At the PBE level, LiCaAlF6 (space group P-31c) (+2% biaxial strain in the (0001) plane) shows a strain perpendicular to the (0001) plane of -1.846 %.

According to r2SCAN, MgBi (space group P$\bar{6}$m2, #187) (+2% equibiaxial strain in (0001)) (remark: doubtful: it relaxed to a cell whose proportions differ from the given one's by over 8%; without LO-TO splitting) has a highest Γ-point phonon frequency of 189 1/cm.

According to SevenNet-l3i5 (machine-learned potential), tetragonal Mn$_2$Sb (space group P4/nmm, #129) has a cell volume per atom of 16.6 Å³ per atom. Experimentally, it has a volume of 18.17 Å³/atom (diffraction).

At the PBEsol level, InGa2TiSb4 (space group Pmm2) shows a cell volume per atom of 30.6 Å³ per atom.

At the MACE-MPA-0 (machine-learned potential) level, CdHgTe2 (space group P-4m2) (remark: without LO-TO splitting) shows a highest Γ-point phonon frequency of 127 1/cm.

According to PBE, rutile CuF$_2$ (space group P4$_2$/mnm, #136) has a mean density of states in a window of roughly ±0.2 eV centred on E$_F$ of 0.434 states/eV per atom, a spin polarization near the Fermi level of -98.17 % and a maximum local spin moment of 0.741 μ_B. Measurements on CuF2 (monoclinic distorted rutile, P21/c) find an ordered moment of 0.75 μB (for Cu, neutron powder diffraction).

At the r2SCAN level, Ga$_3$Ni$_2$ (space group P$\bar{3}$m1, #164) shows a mean density of states in a window of roughly ±0.2 eV centred on E$_F$ of 0.266 states/eV per atom.

At the PBEsol level, HfZrO4 (space group P-4m2) (+1.6% biaxial strain in the (110) plane) (remark: doubtful) shows a low-frequency dielectric constant of 100.6. As measured, Hf0.5Zr0.5O2 (alloy, Pca21) has a static permittivity of 36 (10 nm film, 1 kHz, zero bias, oxygen-rich (10 s ozone dose), ferroelectric, small-signal capacitance).